DFT results

When TiO2 in Pbcn (on the lattice of GeO2) is calculated with HSEsol, the computed direct gap E_g,dir is 4.231 eV. In the lab, unstrained TiO2 (anatase, I41/amd) shows a smallest direct gap of 3.5 eV.

We ran PBE on low quartz (silica) ((0001) plane strained biaxially by +1%) and found that its computed direct gap E_g,dir is 5.927 eV. As measured, unstrained SiO2 (P42/mnm) has an optical gap of 8.75 eV (single crystal, 290 K, optical absorption threshold).

When orthorhombic barium iodide (+0.75% [100] uniaxial strain) is calculated with PBE0, the computed direct gap E_g,dir is 5.159 eV.

We ran LDA on InGaP2 in P3m1 (+1.2% biaxial strain in the (0001) plane) and found that its computed direct gap E_g,dir is 0.417 eV. When unstrained InGaP2 (alloy, F-43m) is measured, the band gap is 1.9 eV (295 K).

We ran GW (G0W0 from PBE) on GaInN2 in R-3m and found that its computed direct gap E_g,dir is 1.229 eV. In the lab, In0.5Ga0.5N (alloy, wurtzite, P63mc) shows a band gap of 1.75 eV (film, 295 K, optical absorption).

When Ag2GaAlS4 in I-4, tetragonal is calculated with r2SCANh+D4, the computed direct gap E_g,dir is 2.647 eV.

When SnSSe in P2/m, monoclinic (under uniaxial strain of +3% in the [001] direction, other dimensions fixed) is calculated with B3PW91, the computed direct gap E_g,dir is 1.940 eV.

When In5Ga3Se5S3 in Pm, monoclinic ((001)-plane biaxial strain: +3%, cell clamped out of plane) is calculated with HSE06@PBE, the computed direct gap E_g,dir is 0.901 eV.